{"formula": "La1 Na1 O4 V1", "sg": "No. 129", "case": "-2.25% axial strain along [001] at fixed cross-section", "xc": "HSE12", "remark": "not the ground state", "maximum local spin moment [μ_B]": 0.770, "strain energy E_s [meV/atom]": 3.390, "axial stress under uniaxial loading (tensile positive) [GPa]": -3.927}
{"formula": "Sr2MnO2Cl2", "sg": "I4/mmm", "case": "-1.6% uniaxial strain along [001]", "xc": "r2SCAN", "maximum local spin moment [μ_B]": 4.241, "strain energy E_s [meV/atom]": 1.185, "axial stress under uniaxial loading (tensile positive) [GPa]": -1.343}
{"formula": "Mg1 O3 V1", "sg": "No. 63", "case": "-3% strain applied along the [001] axis", "xc": "rSCAN", "maximum local spin moment [μ_B]": 1.010}
{"formula": "AlB2-type MnB2", "sg": "No. 191", "case": "+1.12% shear deformation between [0001] and [11-20]", "xc": "PBEsol", "remark": "doubtful: the result may have an error that comes from the set-up or the analysis", "maximum local spin moment [μ_B]": 2.127, "expt.": "unstrained MnB2 (P6/mmm): ordered moment 2.6 μB (powder, for Mn, neutron diffraction)"}
{"formula": "Ba2CrNbS6", "sg": "Fm-3m", "xc": "LAK", "remark": "not the ground state", "maximum local spin moment [μ_B]": 2.858}
{"formula": "Cd2 Mn1 S3", "sg": "No. 186", "case": "(11-20) plane strained biaxially by +1%", "xc": "PBE0", "remark": "not the ground state", "maximum local spin moment [μ_B]": 4.532}
{"formula": "VInSbF6", "sg": "P3", "xc": "N12-SX", "maximum local spin moment [μ_B]": 2.684}
{"formula": "Al1 Cl2 Cr1 O2", "sg": "No. 25", "xc": "r2SCAN+D3(BJ)", "maximum local spin moment [μ_B]": 2.553}
{"formula": "Cu2 Ni1 O4 Si1", "sg": "No. 10", "case": "+0.8% strain applied along the [001] axis", "xc": "PBEsol", "maximum local spin moment [μ_B]": 1.511, "strain energy E_s [meV/atom]": 0.549, "axial stress under uniaxial loading (tensile positive) [GPa]": 2.232}
{"formula": "Cl4 Fr2 I2 Mn1", "sg": "No. 139", "case": "(001) plane strained biaxially by +1%", "xc": "r2SCAN+rVV10", "maximum local spin moment [μ_B]": 3.489, "strain energy E_s [meV/atom]": 0.841, "mean in-plane stress σ_∥ (positive = tensile) [GPa]": 0.408}
{"formula": "Cr1 F6 Zn1", "sg": "No. 148", "case": "-1.2% strain applied along the [0001] axis", "xc": "HSE06", "maximum local spin moment [μ_B]": 1.734, "strain energy E_s [meV/atom]": 0.364, "axial stress under uniaxial loading (tensile positive) [GPa]": -0.745}
{"formula": "CaMgVI6", "sg": "P312", "xc": "rVV10", "maximum local spin moment [μ_B]": 2.728}
{"formula": "Gd1 O2 Rb1", "sg": "No. 166", "xc": "HSE06", "maximum local spin moment [μ_B]": 6.943}
{"formula": "gamma-Ni2SiO4", "case": "(110) plane strained biaxially by +1.6%, remaining dimensions unchanged", "xc": "TASK", "maximum local spin moment [μ_B]": 1.691, "expt.": "unstrained Ni2SiO4 (Pnma): ordered moment 2.03 μB (for Ni, 2 K, neutron powder diffraction)"}
{"formula": "Ag1 As1 Cu1 O4", "sg": "No. 82", "case": "+3% shear deformation between [100] and [001]", "xc": "r2SCAN+D3(BJ)", "maximum local spin moment [μ_B]": 0.655, "strain energy E_s [meV/atom]": 0.828, "shear stress [GPa]": 0.672}
{"formula": "Br6 Cs2 Mn1 Pb1", "sg": "No. 164", "xc": "LDA", "maximum local spin moment [μ_B]": 4.267}
{"formula": "NiSiO3", "sg": "R-3", "case": "-2.25% uniaxial strain along [0001]", "xc": "PBEsol+U", "maximum local spin moment [μ_B]": 1.790}
{"formula": "AuO2F6", "sg": "P-1", "case": "at 4 GPa", "xc": "r2SCAN+D3(BJ)", "maximum local spin moment [μ_B]": 0.332}
{"formula": "NiRhF6", "sg": "R-3", "case": "+1.2% biaxial strain in the (0001) plane", "xc": "sX-LDA", "maximum local spin moment [μ_B]": 1.848}
{"formula": "PbMn2O6", "sg": "P-31m", "xc": "PBEsol+U+SOC", "remark": "not the ground state", "maximum local spin moment [μ_B]": 3.006, "largest orbital moment magnitude on any atom [μ_B]": 0.024}
{"formula": "MgNiO2", "sg": "Pmmm", "case": "-4.5% uniaxial strain along [001], other dimensions held", "xc": "AM05", "maximum local spin moment [μ_B]": 1.130, "strain energy E_s [meV/atom]": 25.30, "axial stress under uniaxial loading (tensile positive) [GPa]": -21.23}
{"formula": "orthorhombic CuGeO3", "sg": "No. 51", "case": "(001) plane strained biaxially by +0.5%", "xc": "r2SCAN+D3(BJ)", "remark": "not the ground state", "maximum local spin moment [μ_B]": 0.713, "strain energy E_s [meV/atom]": 0.337, "mean in-plane stress σ_∥ (positive = tensile) [GPa]": 0.917}
{"formula": "Cd1 Mn2 O6 Sn1", "sg": "No. 146", "xc": "HSE06", "maximum local spin moment [μ_B]": 4.338}
{"formula": "Cu3 O4 U1", "sg": "No. 139", "xc": "TASK", "maximum local spin moment [μ_B]": 1.409}
{"formula": "Ni2GeO4", "sg": "Fd-3m", "case": "at 4 GPa", "xc": "HSE06", "maximum local spin moment [μ_B]": 1.735, "expt.": "Ni2GeO4 (cubic, Fd-3m) at ambient pressure: ordered moment 2.2 μB (for Ni, 4.2 K)"}
{"formula": "F6 Li1 Ru1", "sg": "No. 148", "xc": "PBEsol", "maximum local spin moment [μ_B]": 1.717}
{"formula": "Cs2KMoBrF5", "sg": "I4mm", "case": "-1.5% biaxial strain in the (001) plane", "xc": "r2SCAN+D3(BJ)-ATM", "maximum local spin moment [μ_B]": 1.955, "strain energy E_s [meV/atom]": 1.883, "mean in-plane stress σ_∥ (positive = tensile) [GPa]": -0.857}
{"formula": "F6 In2 Mg1 Mn1", "sg": "No. 225", "xc": "OFR2", "maximum local spin moment [μ_B]": 4.577}
{"formula": "Ga2 Mn2 S5", "sg": "No. 164", "xc": "r2SCAN+SOC", "remark": "not the ground state", "maximum local spin moment [μ_B]": 4.435, "largest orbital moment magnitude on any atom [μ_B]": 0.001}
{"formula": "Re1 S3 Se1 V1", "sg": "No. 156", "case": "keeping the WReS3Se lattice", "xc": "r2SCAN+D3(BJ)+SOC", "maximum local spin moment [μ_B]": 0.873, "largest orbital moment magnitude on any atom [μ_B]": 0.161}
{"formula": "As3 Cd1 Fe1 Sb1 Sn2", "sg": "No. 8", "xc": "HSEsol", "remark": "not the ground state", "maximum local spin moment [μ_B]": 3.441}
{"formula": "F4 Mo1 N2", "sg": "No. 2", "case": "+1.6% strain applied along the [100] axis", "xc": "rMS-RPBEl", "maximum local spin moment [μ_B]": 1.745}